Simulation summary

Q: What does PET-OMat-S (machine-learned potential) give for hcp lanthanum (space group P6$_3$/mmc) (under biaxial strain of -0.8% in the (0001) plane)?
A: The ΔE vs. the undeformed cell is 0.592 meV per atom and the direction-averaged in-plane stress σ$_{ip}$ (positive for tension) is -0.324 GPa.

Task: estimate the SevenNet-0 (machine-learned potential) result for TiSiC$_2$ (space group P6$_3$mc).
Answer: G$_{VRH}$ 64.71 GPa, Young's modulus E in the Hill approximation 174.1 GPa, single-crystal elastic constant C11 305.1 GPa, single-crystal elastic constant C12 144.1 GPa, single-crystal elastic constant C13 126.0 GPa and single-crystal elastic constant C33 285.5 GPa

Task: estimate the GLLB-SC result for AuK$_2$As (space group Cmcm) (under biaxial strain of +2% in the (001) plane) (remark: doubtful).
Answer: directionally averaged hole effective mass (harmonic mean) 2.059 m0

Q: What does SevenNet-0 (machine-learned potential) give for Ga$_2$Lu$_2$P$_2$SbAs (space group Pmm2)?
A: The heat of formation is -0.51 eV atom⁻¹.

Q: What does PBEsol give for Al$_2$GaPAs$_2$ (space group P3m1)?
A: The volume is 22.0 A^3/atom.

Q: What does PBEsol give for ordered Mg$_{0.6}$Zn$_{0.4}$O (space group Immm)?
A: The volume is 9.5 A^3/atom.

Task: estimate the rev-vdW-DF2 result for In$_2$AlN$_3$ (space group Cmcm).
Answer: volume 13.4 A^3/atom

Task: estimate the PBEsol result for InCuSSe (space group Cc).
Answer: average nearest-neighbor distance at the 4-coordinate In site 2.550 Å

Measurements on CaCO3 (calcite, R-3c) at ambient pressure find an electronic permittivity of 2.683 (in the basal plane, extrapolated from visible refractive index, refractive index dispersion). Measurements on CaCO3 (phase not stated) at ambient pressure find a refractive index of 1.59 (natural mineral, single value, polymorph).
Task: estimate the PBE result for CaCO3 (space group Ama2) (at 5 GPa).
Answer: min. optical phonon freq. at Γ (imag. as negative) 95.31 1/cm, average high-frequency dielectric constant 2.842 and static refractive index n(0) averaged over directions 1.686

Task: estimate the LDA result for InScY$_2$N$_4$ (space group I-4m2).
Answer: directionally averaged hole effective mass (harmonic mean) 0.409 m0

Q: What does PBEsol give for SrHfO3 (space group Imma) (+1% uniaxial strain along [100])?
A: The longest Sr–X distance (X = first-shell neighbor) is 2.620 Å and the mean transverse normal strain is -0.228 %.

Q: What does PBEsol give for SnHf$_2$GeO$_8$ (space group Immm)?
A: The conduction-band effective mass is 0.34 m0.

Q: What does LDA give for PbSi$_3$CGe$_3$ (space group Pmm2) (under biaxial strain of +2% in the (100) plane)?
A: The mean density of states in a window of roughly ±0.2 eV centred on E$_F$ is 0.211 states/eV per atom.

Q: What does PBE give for AlCu$_2$Ag (space group Fm-3m)?
A: The volume is 14.2 A^3/atom.

Task: estimate the SCAN result for FeAuSe$_2$ (space group R3m) (remark: doubtful: it includes the strain energy of another functional's geometry).
Answer: heat of formation -0.06 eV atom⁻¹

Task: estimate the PBE result for Al$_3$Ga$_2$InN$_6$ (space group P3m1) (under biaxial strain of -2.4% in the (10-10) plane) (remark: without LO-TO splitting).
Answer: top zone-centre optical mode 831 1/cm

Task: estimate the PBE result for HfMoTe4 (space group P-6m2).
Answer: mean density of states in a window of roughly ±0.2 eV centred on E$_F$ 0.297 states/eV per atom

Q: What does PET-OMat-S (machine-learned potential) give for Zn$_3$S$_2$Se (space group I-4m2)?
A: The G$_{VRH}$ is 31.29 GPa, the Young's modulus E in the Hill approximation is 80.71 GPa, the single-crystal elastic constant C11 is 114.8 GPa, the single-crystal elastic constant C12 is 26.61 GPa, the single-crystal elastic constant C13 is 50.69 GPa and the single-crystal elastic constant C33 is 89.84 GPa.

Experiment gives TaTe2 (P-3m1) a = 3.7 Å (film, 1 layer, RHEED at room temperature). Experiment gives TaTe2 (monoclinic, C2/m) a density of 9.4 g/cm³ (298 K).
Task: estimate the PBE+D3(BJ) result for 1T-tantalum ditelluride (space group P-3m1).
Answer: D$_{calc}$ 9.441 g/cc, mean NN distance 2.788 Å, a-axis lattice constant 3.643 Å, cell parameter along the c axis 6.674 Å and minimum Ta–neighbor distance d$_{min}$ 2.788 Å

Q: What does PBE give for Sn2Ge2STe3 (space group Cm) (-2% biaxial strain in the (010) plane)?
A: The volume is 27.9 A^3/atom.

Q: What does GLLB-SC give for ScIn2GaN4 (space group Cm) (at 7.5 GPa)?
A: The theoretical energy band gap is 2.28 eV.

Task: estimate the HSE06@PBE result for Al5GaP6 (space group P31m).
Answer: theoretical minimum direct energy gap 2.924 eV

Q: What does PBE+U give for ordered Ge$_{0.5}$Si$_{0.5}$O$_2$ (space group Cmmm) (lattice parameters set to SnSiO$_4$ values)?
A: The conduction-band effective mass is 0.19 m0.

Task: estimate the HSE06@PBE result for SnGeSiN$_4$ (space group Pm).
Answer: theoretical minimum direct energy gap 3.101 eV

Experiment gives unstrained HfO2 (phase not stated) a density of 10.108 g/cm³ (X-ray diffraction).
Task: estimate the PBE result for rutile hafnia (under biaxial strain of -3% in the (001) plane).
Answer: a-axis lattice constant 4.730 Å, cell parameter along the c axis 3.307 Å, D$_{calc}$ 9.451 g/cc, mean NN distance 2.053 Å, shortest O–neighbor distance in the first coordination shell 2.053 Å and longest O–X distance (X = first-shell neighbor) 2.098 Å

Task: estimate the PBEsol result for SnCuAg$_2$ (space group Pmm2).
Answer: a-axis lattice constant 4.616 Å, b 5.856 Å, cell parameter along the c axis 4.977 Å, D$_{calc}$ 9.826 g/cc and mean NN distance 2.819 Å

Task: estimate the EAM (force field) result for CuAl5 (space group R-3c).
Answer: bulk modulus 91 GPa

Q: What does optB88-vdW give for K2Sr3La2O7 (space group Immm)?
A: The theoretical minimum direct energy gap is 2.279 eV.

Task: estimate the WC result for KNbO3 (space group P4mm).
Answer: conduction-band effective mass 0.38 m0

Q: What does r2SCAN give for hafnium germanate (HfGeO$_4$) (space group P-4m2)?
A: The D$_{calc}$ is 8.329 g/cc, the mean NN distance is 1.931 Å, the a-axis lattice constant is 3.414 Å, the cell parameter along the c axis is 5.391 Å and the average nearest-neighbor distance at the 4-coordinate Ge site is 1.902 Å.

Task: estimate the PBE result for Sn$_2$CuAu (space group P-6m2) (under biaxial strain of +1.6% in the (0001) plane).
Answer: mean density of states in a window of roughly ±0.2 eV centred on E$_F$ 0.365 states/eV per atom, ΔE vs. the undeformed cell 4.005 meV per atom and direction-averaged in-plane stress σ$_{ip}$ (positive for tension) 1.992 GPa

Task: estimate the PBEsol result for ScInSiGeO7 (space group P1) (-2.4% biaxial strain in the (001) plane).
Answer: directionally averaged hole effective mass (harmonic mean) 1.845 m0, ΔE vs. the undeformed cell 9.542 meV per atom and direction-averaged in-plane stress σ$_{ip}$ (positive for tension) -5.279 GPa